Calculated properties

At the HSE06@PBE level, rutile-type Br<sub>2</sub>Ca (P4<sub>2</sub>/mnm) (under uniaxial strain of +2% in the [110] direction) shows a theoretical electronic band gap of 5.79 eV.
At the r2SCANh+D4 level, Cu2In2S3Se (C2) (-0.5% uniaxial strain along [010]) shows a theoretical electronic band gap of 0.95 eV. When CuInSe0.5S1.5 (alloy, I-42d) is measured, the band gap is 1.33 eV (film, 295 K, optical transmission).